* Nb2C (niobium subcarbide) in P-3m1, trigonal, shear strain of +3.6% between the [1-100] and [11-20] directions: HSE06 hybrid DFT density of states within about 0.2 eV of the Fermi energy 0.221 states/eV per atom, Fermi velocity averaged over the Fermi surface 3.717 10⁵ m/s, E(ε) − E(0) 7.422 meV atom⁻¹, shear stress σ_s 5.062 GPa
* IrMn in P4/mmm: MACE-MPA-0 (machine-learned potential) atomic volume 13.7 Å^3/atom; vs experiment: volume = 13.53 Å³/atom (diffraction)
* MgTl2H4 in I4/mmm, tetragonal: DFT (PBEsol) mass density 7.127 g cm⁻³, mean nearest-neighbour distance 2.181 Å, a-axis lattice constant 3.918 Å, unit cell dimension c 13.27 Å, ⟨d⟩ from the Tl site to its 9 NNs 2.759 Å
* VPtSe2Te2 in Cm, spins parallel: TM total magnetic moment per atom 0.17 μ_B/atom
* Rb2Cu2STe in Amm2, -1.5% uniaxial strain along [010]: DFT (PBEsol) atomic volume 32.9 Å^3/atom
* AcOH in R-3m, rhombohedral: DFT (PBEsol) formation enthalpy -2.21 eV/atom
* C34H24S2 in C2/c, monoclinic: HSE06+D3(BJ) formation enthalpy 0.03 eV/atom
* TmCsS2 in R-3m, rhombohedral, biaxial ε_∥ = +1%, (0001) plane: DFT (PBEsol) atomic volume 28.0 Å^3/atom
* Ga2PAs in P3m1, on the lattice of In2PAs: r2SCAN meta-GGA mean nearest-neighbour distance 2.576 Å, ⟨d⟩ from the Ga site to its 4 NNs 2.601 Å
* Sn3MgC in Pm-3m, cubic: PET-MAD-S 1.6 (machine-learned potential) formation enthalpy 0.83 eV/atom
* SnMg4SiO8 in P3m1, trigonal, uniaxial strain ∥ [1-100]: -1%: HSE06 hybrid DFT calculated lowest direct bandgap 4.798 eV
* rhombohedral bismuth triselenide in R-3m, rhombohedral, uniaxial strain ∥ [11-20]: -1%: HSE06+D3 atomic volume 29.0 Å^3/atom; vs experiment: unstrained Bi2Se3 (R-3m): volume = 28.38 Å³/atom (diffraction)
* MoTa2Si2 in P4/mbm, tetragonal: PET-OMat-S (machine-learned potential) atomic volume 15.4 Å^3/atom
* HgRb2F6 in Fm-3m, cubic, uniaxial strain ∥ [001]: +1.6%: r2SCAN meta-GGA (remark: doubtful: the average over energy may be far from the value at the Fermi level itself, and can even change the other way) density of states within about 0.2 eV of the Fermi energy 0.952 states/eV per atom
* Ni2PdPt2Co3 in Pmmm, orthorhombic, uniaxial strain ∥ [001]: -1.2%: DFT (PBEsol) total magnetic moment per atom 1.01 μ_B/atom
* CuCaOSe in P4/nmm, tetragonal: PBEsol+D3(BJ) density of states within about 0.2 eV of the Fermi energy 0.810 states/eV per atom
* In5N4P in R3m, rhombohedral, uniaxial strain ∥ [11-20]: +1%: DFT (PBEsol) atomic volume 17.3 Å^3/atom
* BiSnIn2Au in P3m1, trigonal, biaxial ε_∥ = -1.5%, (0001) plane: r²SCAN+rVV10 density of states within about 0.2 eV of the Fermi energy 0.488 states/eV per atom
* TaRuCoAl in Pmmm: HSEsol calculated VBM–CBM gap 0.00 eV
* C8H7ClO2Ru in P-1, triclinic: PBEsol0 calculated lowest direct bandgap 4.810 eV
* BiNO2F6 in Cmmm: PBE0 calculated lowest direct bandgap 6.072 eV
* AgCuSbO3 in Pc, monoclinic: DFT (PBEsol) lowest optical phonon frequency at Γ (imaginary shown as negative) 39.65 cm⁻¹
* CdSn2MgTe4 in P2/m, monoclinic: OFR2 (remark: doubtful: it includes the strain energy of another functional's geometry) formation enthalpy -0.42 eV/atom
* Mo3Ti in Fm-3m, cubic, under 5 GPa: DFT (PBEsol) bulk modulus 257 GPa
* Sn2AuNi3 in P63/mmc, hexagonal: MACE-MPA-0 (machine-learned potential) formation enthalpy -0.19 eV/atom
* SnAl4Se8 in R3m, rhombohedral: DFT (PBEsol) formation enthalpy -0.71 eV/atom
* Ta2Ti2BiSb in I4mm: HSE06 hybrid DFT density of states within about 0.2 eV of the Fermi energy 0.383 states/eV per atom
* MnScSb2 in P-3m1: SCAN total magnetic moment per atom 1.01 μ_B/atom
* CaAu2Al in P63/mmc: r2SCAN meta-GGA formation enthalpy -0.71 eV/atom
* Pb5TaSb3O15 in P3m1: BLYP reciprocal of the direction-averaged inverse hole effective mass 5.046 m_0
* BiMg5Ga2 in I4/mmm, tetragonal, biaxial ε_∥ = +1.6%, (001) plane: r²SCAN+rVV10 density of states within about 0.2 eV of the Fermi energy 0.376 states/eV per atom
* CuYS2 in C2/m, monoclinic: DFT-LDA reciprocal of the direction-averaged inverse hole effective mass 0.531 m_0